Computed values

CMn₂Sb (P6₃/mmc) by AM05 → electronic DOS in a window of about ±0.2 eV centered on the Fermi energy 0.902 states/eV per atom, spin polarisation of the electronic states near the Fermi level -33.00 %, maximum atom-resolved spin moment 1.943 Bohr magnetons
NaHg2InS4 (Cm) by AM05 → formation energy -0.5 eV atom⁻¹
orthorhombic CuFePt (Imm2), up-up-down spin configuration by AM05 → electronic DOS in a window of about ±0.4 eV centered on the Fermi energy 0.895 states/eV per atom, spin polarisation of the electronic states near the Fermi level -6.46 %, maximum atom-resolved spin moment 2.842 Bohr magnetons, energy referenced to the calculation started from parallel spins 150.2 meV per Fe atom
tetragonal Co$_{4}$FeIn$_{5}$ (P4/mmm), uniaxial strain ∥ [110]: +1.6% by SevenNet-l3i5 (machine-learned potential) → average volume per atom 16 Å^3/atom
cubic C$_{4}$H$_{12}$Br$_{4}$FeAs (F-43m) by GW (G0W0 from HSE06) → calculated VBM–CBM gap 5.4 eV
tetragonal Cu$_{4}$MnS$_{5}$ (I-4) by GGA-PBEsol → electronic DOS in a window of about ±0.2 eV centered on the Fermi energy 0.435 states/eV per atom, spin polarisation of the electronic states near the Fermi level 41.68 %, maximum atom-resolved spin moment 1.563 Bohr magnetons
monoclinic H$_{2}$KO$_{3}$PS (Cm) by GGA-PBEsol → lattice parameter along the a axis 6.490 Å, cell length b 6.254 Å, lattice constant c 5.907 Å, theoretical density 2.233 g/cc, average nearest-neighbor distance 1.503 Å, cell angle beta (conventional cell) 109.3 deg; vs lab value: a = 6.549, b = 6.317, c = 5.894 Å (293 K, X-ray diffraction, on the paper's own axes)
trigonal Cd$_{2}$SSe$_{3}$Zn$_{2}$ (P3m1) by TASK → CBM effective mass 0.18 m₀
hexagonal PtSrZn$_{4}$ (P-6m2) by HSE → electronic DOS in a window of about ±0.2 eV centered on the Fermi energy 0.405 states/eV per atom
hexagonal BaBrHSe (P6$_{3}$mc) by revTPSS → orientationally averaged effective hole mass (harmonic average) 1.633 m₀
hexagonal GeMn$_{2}$ (P6$_{3}$/mmc), ferromagnetic by RPA@PBEsol (remark: doubtful: it includes the strain energy of another functional's geometry) → formation energy -0.1 eV atom⁻¹
triclinic CaGeO$_{7}$SiZr (P1), (001) plane strained biaxially by -1.6% by HSE → average volume per atom 13 Å^3/atom